| formula | space group | case | experiment | functional | result |
|---|---|---|---|---|---|
| O₂Sc₂Se | P-3m1, no. 164 | - | - | DFT (PBEsol) | elastic Debye temperature 545.3 K |
| Cd3BeSeTe3 | P3m1 | - | - | PBEsol+D3(BJ) | calculated smallest direct gap 0.530 eV |
| LiS | I4/mmm, no. 139 | - | - | DFT-LDA | calculated band gap 1.22 eV |
| bcc Fe | Im-3m | spins 120° spiral | Fe (Im-3m): saturation moment per atom = 2.22 μB (magnetization) | DFT (PBEsol) | net moment 0.00 μB/atom |
| Ge₂In₄La₂Rh | I4/mmm, no. 139 | on the lattice of La2RhAl4Ge2 | - | PBEsol+DMFT | largest lasting moment of a d shell in the paramagnet 0.046 μB; largest instantaneous moment of a d shell 1.065 μB; mass enhancement of the quasiparticles 1.006 |
| BiSSc | P4/nmm, no. 129 | - | - | PET-OMat-S (machine-learned potential) | volume 24.0 Å³/atom |
| LaY5Bi6 | C2/m | -2.4% uniaxial strain along [100], other dimensions held | - | r2SCAN meta-GGA | mean distance to the nearest neighbour 3.128 Å; shortest distance from Y to its first shell of neighbours 3.081 Å; longest distance from Y to its first shell of neighbours 3.177 Å |
| AgAlCo₂ | P4/mmm, no. 123 | on the lattice of Co2CuAl | - | DFT (PBEsol) | mean distance to the nearest neighbour 2.498 Å; mean distance from the Ag site to its 12 nearest neighbours 2.508 Å |